DFT results

MgO (Fm-3m), +1% uniaxial strain along [111]; LC-ωPBE; volume per atom 9.3 A^3/atom [measured: unstrained MgO (Fm-3m): volume 9.44 Å³/atom (diffraction)]
Ag2InGaTe4 (I-4, No. 82); PET-OMat-S (machine-learned potential); volume per atom 33.4 A^3/atom
Ag4Zr2Se3S3 (Cm); vdW-DF-cx (remark: doubtful: it includes the strain energy of another functional's geometry); ΔEf -0.76 eV per atom
TiHfO4 (I41/a); DFT (PBEsol); lowest zone-center optical phonon frequency (negative if imaginary) 127.2 cm-1
bismuth antimonate (Cm, No. 8); DFT (LDA) (remark: doubtful: it includes the strain energy of another functional's geometry); ΔEf -1.56 eV per atom
silver zinc tin sulfide (I-42m, No. 121), biaxially strained by +0.5% in the (001) plane; WC (remark: without LO-TO splitting); highest optical phonon frequency at Γ 329 cm-1
Mg2Sc3Cu (P4/mmm, No. 123); MACE-MPA-0 (machine-learned potential); Hill-averaged shear modulus GH 25.50 GPa; E_Hill 66.01 GPa; elastic stiffness c11 93.92 GPa; elastic stiffness c12 27.71 GPa; elastic stiffness c13 48.24 GPa; elastic stiffness c33 54.48 GPa
LiRhF4 (Cmmm, No. 65); hybrid DFT (HSE06); calculated smallest direct gap 3.943 eV